DFT results

In the lab, bulk TiAl3 (phase not stated) shows a band gap of 0 eV (metallic, no gap).
Task: estimate the DFT-LDA result for the (100) face of D022 titanium trialuminide (I4/mmm, No. 139) (t_film = 11.5 Å).
Answer: computed band-gap energy 0.0 eV

Q: What does DFT-LDA give for the (100) face of indium gallium arsenide InGa₂As₃ (Imm2, No. 44) (t_film = 4.1 Å)?
A: The computed band-gap energy is 1.5 eV.

Q: What does PBE+D2 give for the (110) surface of Si2N2O (Cmc21) (4.7 Å film)?
A: The computed band-gap energy is 3.3 eV.

Task: estimate the DFT-LDA result for the (0001) face of Mo₂P₂O (R3̄m, No. 166) (t_film = 18.6 Å).
Answer: computed band-gap energy 0.0 eV

Task: estimate the HSE06 hybrid DFT result for the (112̄0) face of ordered SnSe₀.₅Te₀.₅ (R3̄m, No. 166) (t_film = 4.3 Å).
Answer: computed band-gap energy 1.5 eV

Task: estimate the AM05 result for 3R-calcium digermanide.
Answer: computed band-gap energy 0.0 eV

Task: estimate the DFT (PBE) result for the (010) face of hafnium titanium molybdenum carbide Hf₂TiMoC₄ (C2/m, No. 12) (t_film = 4.7 Å).
Answer: computed band-gap energy 0.0 eV

Measurements on bulk Mn3Ir (L12 (AuCu3 type), Pm-3m) find a band gap of 0 eV (metallic, no gap).
Task: estimate the DFT (PBEsol) result for the (0001) face of Mn₃Ir intermetallic (P6₃/mmc, No. 194) (t_film = 8.0 Å) (remark: doubtful).
Answer: computed band-gap energy 0.0 eV

Q: What does DFT (PBE) give for the (010) surface of FeNiB2 (Pmn21) (15.6 Å film) (remark: doubtful)?
A: The computed band-gap energy is 0.0 eV.

Task: estimate the PBE+D3(BJ) result for the (112̄0) face of ordered In₀.₄Al₀.₆As₀.₂Sb₀.₈ (R3m, No. 160) (t_film = 8.9 Å).
Answer: computed band-gap energy 0.9 eV

Q: What does HSE03 give for YSc2AlN4 (P2/m)?
A: The computed band-gap energy is 1.1 eV.

Q: What does DFT-LDA give for Zn2SSe (P3m1)?
A: The computed band-gap energy is 1.5 eV.

When SnO (P4/nmm) is measured, the optical gap is 4.2 eV (nanostructure, 1 layer, electron energy-loss onset).
Q: What does HSE06 hybrid DFT give for a freestanding sheet of tin monoxide (SnO) (Pmn2₁, No. 31) (number of layers: 1)?
A: The computed band-gap energy is 3.4 eV.

Task: estimate the DFT (PBE) result for In4AlSb2As3 (C2).
Answer: computed band-gap energy 0.0 eV

Task: estimate the DFT-LDA result for AuInNI (C2) (remark: doubtful: the gap is so narrow that the bands may be crossed or inverted).
Answer: computed band-gap energy 0.0 eV

Q: What does PBE+D3 give for BiSbTe₃ (C2/m, No. 12) (remark: doubtful: the gap is so narrow that the bands may be crossed or inverted)?
A: The computed band-gap energy is 0.1 eV.